Compound  Symmetry  Functional  Result  measured
C12H11N3O  P21  r²SCAN+rVV10  electron effective mass 6.50 m_e  -
C6H9ClINO  P21/c  r²SCAN+rVV10  average volume per atom 11.3 A^3/atom  volume 11.73 Å³/atom (200 K, diffraction)